Simulation summary

* cubic perovskite strontium stannate: PBE+U computed band gap 1.39 eV; vs measured: SrSnO3 (perovskite, Pnma): optical gap 4.06 eV
* CdPbS2 [I4/mcm], at 6 GPa: DFT (PBEsol) computed band gap 0.00 eV
* ZrRbCsI6 [F-43m]: r2SCAN meta-GGA computed band gap 2.00 eV
* Zn2MgO3 [Imm2]: DFT (PBEsol) computed band gap 1.35 eV; vs measured: Zn2MgO3 (alloy, P63mc): band gap 3.99 eV (film, optical transmission)
* monoclinic AlGaO3 [C2/m]: r2SCAN meta-GGA computed band gap 4.13 eV; vs measured: AlGaO3 (alloy, R-3c): band gap 6.45 eV (film, XPS energy-loss onset)
* Ta2LiNaO6 [R3]: HSE06@PBE computed band gap 5.21 eV
* CoRu [Pm], +0.75% biaxial strain in the (001) plane: DFT (PBEsol) computed band gap 0.00 eV
* I-AuBr [I41/amd]: r²SCAN+D3(BJ) computed band gap 2.14 eV
* B1 sodium iodide, -1.5% uniaxial strain along [111]: PBE+D3 computed band gap 3.89 eV; vs measured: unstrained NaI (Fm-3m): optical gap 5.6 eV (lowest absorption peak)
* Hf2PbSrO6 [I-42m], on the lattice of SrPbTi2O6: r²SCAN+rVV10 computed band gap 3.99 eV
* HfZrO4 [P-4m2], -0.5% biaxial strain in the (001) plane: HSE06@PBE computed band gap 6.32 eV
* GaInSeTe [R3m]: PBE+D3(BJ) computed band gap 0.29 eV